DFT results

cubic LaAlBr6 (lanthanum aluminum bromide) [Fm-3m] by LAK -> atomic volume 40.2 Å³ per atom
MgZn2F6 [P-31m], at 16 GPa by PBEsol+D3(BJ) -> atomic volume 9.8 Å³ per atom
HfSn2 [I4/mcm] by r2SCAN meta-GGA -> atomic volume 25.9 Å³ per atom
cubic HfRuRhIn intermetallic [F-43m] by HISS -> atomic volume 16.3 Å³ per atom
trigonal Cd2B (cadmium boride) [P-3m1] by SCAN+rVV10 -> atomic volume 15.8 Å³ per atom
monoclinic Sr6Ag3AlSn2 intermetallic [C2], uniaxial strain ∥ [001]: -1% by r2SCAN meta-GGA -> atomic volume 33.1 Å³ per atom
Ag2HgSiO4 [Pmn21] by MACE-MPA-0 (machine-learned potential) -> atomic volume 15.1 Å³ per atom
L12 Pt3Ag, (001) in-plane biaxial strain of +0.8% by GGA-PBEsol -> atomic volume 15.4 Å³ per atom; vs lab value: unstrained Pt3Ag (Pm-3m): volume 14.83 Å³/atom (diffraction)